ordered Ta₀.₅Nb₀.₅C (R3̄m), at 3 GPa | PBEsol | volume 10.9 Å³/atom
InNiCo (P3m1), +2% biaxial strain in the (0001) plane | SevenNet-l3i5 (machine-learned potential) | energy relative to the unstrained cell 8.054 meV/atom | mean in-plane stress, positive in tension 4.541 GPa
TaN (P63mc) | PET-OMat-S (machine-learned potential) | volume 13.2 Å³/atom; vs measured: TaN (P6/mmm): volume = 11.31 Å³/atom (diffraction)
MgCdS2 (R-3m), -0.8% uniaxial strain along [11-20] | PBE | static dielectric constant 24.6
VTaO₄ (Cmmm), +1.6% biaxial strain in the (001) plane | r2SCAN (remark: doubtful: it includes the strain energy of another functional's geometry) | energy relative to the unstrained cell 12.39 meV/atom
HfCe₃O₈ (P4/mmm), at 4.5 GPa | HSE06 | theoretical band gap 3.50 eV
ReHfS₃Se (P3m1) | PBE+D3(BJ) | lattice constant a 3.397 Å | lattice constant c 11.97 Å | density 7.493 g/cm³ | mean distance to the nearest neighbour 2.486 Å | shortest distance from Hf to its first shell of neighbours 2.505 Å | longest distance from Hf to its first shell of neighbours 2.646 Å
ordered Zr₀.₂₅Ti₀.₇₅O₂ (Cm), +3% biaxial strain in the (010) plane | PBEsol | longest distance from Ti to its first shell of neighbours 2.206 Å | strain normal to the (010) plane -2.368 %
ordered Sn₀.₅Si₀.₅C (P4̄m2), -3% biaxial strain in the (110) plane | HSE06@PBE | theoretical smallest direct gap 2.768 eV
ordered ZrSe₁.₅S₀.₅, 2D slab, -1.5% biaxial strain in its plane | PBE | electron affinity 5.26 eV
Sn7Si5 (P3m1), +2.4% uniaxial strain along [11-20], other dimensions held | SevenNet-l3i5 (machine-learned potential) | energy relative to the unstrained cell 3.652 meV/atom | uniaxial stress, positive in tension 1.671 GPa
PtCoFe₂ (R3m) | EAM (force field) (remark: without LO-TO splitting) | highest zone-center phonon frequency 276 cm-1
Zr₂Hf₂CN₂ (R3m), -0.75% biaxial strain in the (0001) plane | PBEsol | density of states within about 0.2 eV of the Fermi level 0.386 states/eV per atom | energy relative to the unstrained cell 2.057 meV/atom | mean in-plane stress, positive in tension -3.283 GPa
PbLi (P6̄m2) | PBEsol | density 7.751 g/cm³ | mean distance to the nearest neighbour 3.021 Å | lattice constant a 3.394 Å | lattice constant c 4.598 Å | mean distance from the Li site to its 12 nearest neighbours 3.208 Å
CuSn₃O₄ (P4mm) | r2SCAN+rVV10 | density of states within about 0.2 eV of the Fermi level 0.099 states/eV per atom | spin polarisation near the Fermi level -43.24 % | largest spin moment on one atom 0.579 μB
GaAl2AsSb2 (P3m1) | LDA | volume 26.1 Å³/atom
LuInTa2O8 (P2), +3% biaxial strain in the (001) plane | LDA | theoretical band gap 3.57 eV
Cu₄Na₂S₃ (C2/m), +2.4% biaxial strain in the (010) plane, other dimensions held | HSE06 | theoretical band gap 0.71 eV
rutile (TiO₂), at 12 GPa | PBE | volume 10.1 Å³/atom; vs measured: TiO2 (P42/mnm) at ambient pressure: volume = 10.39 Å³/atom (diffraction)
TiAl (C2/m) | revPBE | density of states within about 0.2 eV of the Fermi level 0.641 states/eV per atom
WTiN (P3m1), -1.5% uniaxial strain along [0001] | PET-OMAD-S (machine-learned potential) | volume 11.8 Å³/atom
Ir2NiSi6 (Immm) | RPBE | density of states within about 0.2 eV of the Fermi level 0.249 states/eV per atom
Mg14SiAs (Amm2) | SevenNet-l3i5 (machine-learned potential) | bulk modulus 34 GPa
Sb (Pm3̄m), at 1.5 GPa | MACE-MPA-0 (machine-learned potential) | volume 29.1 Å³/atom; vs measured: Sb (Pm-3m) at ambient pressure: volume = 31.55 Å³/atom (diffraction)